PtCo2Ni (P4/mmm)
functional: DFT-PBE
mass density: 12.62 g/cc
mean nearest-neighbour distance: 2.565 Å
length of lattice vector a: 3.628 Å
c-axis lattice parameter: 3.714 Å
average Pt-site bond length (12 nearest neighbors): 2.586 Å

6H-carborundum, initial structure: P63mc
functional: Tersoff (force field)
elastic modulus C44: 175.9 GPa
expt.: C44 163 GPa (6-layer polytype, single crystal, 300 K)

TiSiC2 (#156), +1.2% biaxial strain parallel to (0001)
functional: PET-OMAD-S (machine-learned potential)
V/N: 11.7 Å^3/atom

TlCr3B4 (#47)
functional: DFT-PBEsol
E_form: -0.18 eV atom⁻¹

Ti2CuAl (P4/mmm), -0.5% biaxial strain in the (001) plane
functional: PET-OMAD-S (machine-learned potential)
V/N: 14.7 Å^3/atom

Ge5Si7 (#8)
functional: GFN1-xTB (tight binding)
remark: without LO-TO splitting
highest Γ-point phonon frequency: 432 cm-1

Al2RhIr (#123)
functional: PET-OMat-S (machine-learned potential)
V/N: 13.6 Å^3/atom

gallium monotelluride (GaTe), ultrathin sheet, under an in-plane biaxial strain of -0.5%
functional: PBE0@PBE
calculated E_gap: 2.75 eV

Ge3Sn (#115), -1% biaxial strain parallel to (100)
functional: DFT (LDA)
DOS within ~0.2 eV of EF: 0.053 states/eV per atom
E_strained − E_unstrained: 1.979 meV per atom
direction-averaged in-plane stress σip (positive for tension): -1.298 GPa

IrAuGe2 (Pmn21)
functional: PET-OMat-S (machine-learned potential)
minimum optical phonon frequency ω_min at the Γ point (imaginary modes negative): 28.71 cm-1

Cu2CaSiTe4 (I-42m)
functional: DFT-PBEsol
effective mass of electrons: 0.52 m_e

MoReTe4 (R3m)
functional: r2SCAN+rVV10
remark: doubtful: it includes the strain energy of another functional's geometry
E_form: -0.05 eV atom⁻¹

Ru3WO8 (#47)
functional: PET-MAD-S 1.6 (machine-learned potential)
B0: 244 GPa

WGeSi (#107)
functional: DFT-PBE
minimum optical phonon frequency ω_min at the Γ point (imaginary modes negative): 177.3 cm-1

YP2 (P6/mmm)
functional: DFT (LDA)
V/N: 17.7 Å^3/atom

SrBa3 (#194)
functional: DFT-PBEsol
length of lattice vector a: 8.622 Å
c-axis lattice parameter: 7.093 Å
mass density: 3.634 g/cc
mean nearest-neighbour distance: 4.310 Å

VTa2N3 (#174), under uniaxial strain of +1.6% in the [1-100] direction, other dimensions fixed
functional: DFT-PBEsol
remark: doubtful
DOS within ~0.2 eV of EF: 0.194 states/eV per atom

Li2SrTa2O7 (I4/mmm)
functional: DFT-r2SCAN
mass density: 6.737 g/cc
mean nearest-neighbour distance: 2.034 Å
length of lattice vector a: 3.955 Å
c-axis lattice parameter: 18.13 Å
average Sr-site bond length (12 nearest neighbors): 2.764 Å
expt.: a = 3.95, c = 18.2 Å (diffraction)

MoZr2CN2 (#156)
functional: DFT-PBEsol
mass density: 7.765 g/cc
mean nearest-neighbour distance: 2.209 Å
length of lattice vector a: 3.193 Å
c-axis lattice parameter: 7.712 Å
average Zr-site bond length (6 nearest neighbors): 2.265 Å

In3P2As (C2221)
functional: GFN1-xTB (tight binding)
B0: 62 GPa

W3Mo (#10)
functional: r2SCAN+rVV10
V/N: 15.7 Å^3/atom

FeMnBr4, ultrathin sheet, in-plane uniaxial ε = +4%, ⊥ shortest lattice translation, other dimensions kept constant
functional: DFT (LDA)
work function φ: 5.59 eV

rutile niobium(IV) oxide, at 8 GPa
functional: DFT-r2SCAN
DOS within ~0.2 eV of EF: 0.425 states/eV per atom

GaPt2Sb (#31), (001) plane strained biaxially by +2.4%, remaining dimensions unchanged
functional: TPSS
DOS within ~0.2 eV of EF: 0.272 states/eV per atom

TaRuO4 (Pmmm)
functional: DFT-HSE06
calculated E_gap: 0.00 eV

wurtzite AlAs (P63mc), -3% biaxial strain in the (10-10) plane, other dimensions held
functional: SevenNet-l3i5+D3(BJ) (machine-learned potential)
minimum optical phonon frequency ω_min at the Γ point (imaginary modes negative): 60.46 cm-1

Pb3ZrTi2O9 (Pm), +1.5% shear strain between [100] and [010]
functional: MACE-MPA-0 (machine-learned potential)
E_strained − E_unstrained: 0.519 meV per atom
shear stress: 0.755 GPa

Ti4Ca2SrBaO12 (#139), +1% biaxial strain parallel to (001)
functional: rigid-ion Morse (force field)
E_strained − E_unstrained: 1.930 meV per atom
direction-averaged in-plane stress σip (positive for tension): 2.548 GPa

InGa3S4 (P3m1), on the lattice of InGa3Se4
functional: rev-vdW-DF2
calculated E_gap: 0.55 eV

α-quartz SiO2 (P3221)
functional: DFT (LDA)
remark: doubtful: it includes the strain energy of another functional's geometry
structural energy difference relative to the P212121 form: -11.01 meV per atom

MoTaSe4 (#164)
functional: DFT-PBE
remark: doubtful: it includes the strain energy of another functional's geometry
E_form: -0.72 eV atom⁻¹

Hf2SrBaO6 (#121), (110) plane strained biaxially by +2%, remaining dimensions unchanged
functional: PBEsol0
calculated E_gap: 5.83 eV